Computed values

Within rev-vdW-DF2, HfZrSeS5 (Pm) (remark: without LO-TO splitting) is found to have a top optical phonon of 495 cm⁻¹.
Within PET-MAD-S 1.6 (machine-learned potential), intermetallic Au6Cd (R-3) (remark: without LO-TO splitting) is found to have a top optical phonon of 129 cm⁻¹.
Within DFT (PBEsol), NbIrSi (niobium iridium silicide) (F-43m) (remark: without LO-TO splitting) is found to have a top optical phonon of 286 cm⁻¹.
Within MACE-MPA-0 (machine-learned potential), Ru12AlSi3 (ruthenium aluminum silicide) (P4/mmm) (remark: without LO-TO splitting) is found to have a top optical phonon of 239 cm⁻¹.
Within MACE-MPA-0 (machine-learned potential), YbAu3B2 (ytterbium gold boride) (P6/mmm) (remark: doubtful: it relaxed to a cell whose proportions differ from the given one's by over 8%; without LO-TO splitting) is found to have a top optical phonon of 414 cm⁻¹.
Within r2SCAN meta-GGA, wurtzite indium nitride (P63mc) (+2.25% (0001) biaxial strain, out-of-plane dimension fixed) (remark: without LO-TO splitting) is found to have a top optical phonon of 541 cm⁻¹. When InN (F-43m) is measured, the highest zone-centre phonon is 457 cm⁻¹ (film, Raman scattering).
Within DFT (PBEsol), B4P3Bi (I-42m) (remark: without LO-TO splitting) is found to have a top optical phonon of 779 cm⁻¹.
Within MACE-MPA-0 (machine-learned potential), Sc6SiC (P2/m) (remark: without LO-TO splitting) is found to have a top optical phonon of 416 cm⁻¹.
Within MACE-MPA-0 (machine-learned potential), Sr2MnN2O8 (C2/m) (remark: without LO-TO splitting) is found to have a top optical phonon of 914 cm⁻¹.
Within r2SCAN+D3(BJ), C6H22Br4N2Sn (P-1) (remark: without LO-TO splitting) is found to have a top optical phonon of 3187 cm⁻¹.
RbRhSe2 (rubidium rhodium selenide) (R-3m) was studied in PET-OMat-S (machine-learned potential) (remark: without LO-TO splitting), where its top optical phonon equals 224 cm⁻¹.
Within MACE-MPA-0 (machine-learned potential), intermetallic DyPtPb (F-43m) (remark: not the ground state; without LO-TO splitting) is found to have a top optical phonon of 104 cm⁻¹.
Within PET-MAD-S 1.6 (machine-learned potential), In7As3Sb4 (R3) (remark: without LO-TO splitting) is found to have a top optical phonon of 210 cm⁻¹.
TlAlW2O8 (P-3m1) was studied in MACE-MPA-0 (machine-learned potential) (remark: without LO-TO splitting), where its top optical phonon equals 972 cm⁻¹.
Cd6ZnTe7 (cadmium zinc telluride) (R3m) was studied in Stillinger-Weber (force field) (remark: without LO-TO splitting), where its top optical phonon equals 259 cm⁻¹.
Hf3Sn (Pm-3n) was studied in PET-OMat-S (machine-learned potential) (remark: without LO-TO splitting), where its top optical phonon equals 202 cm⁻¹.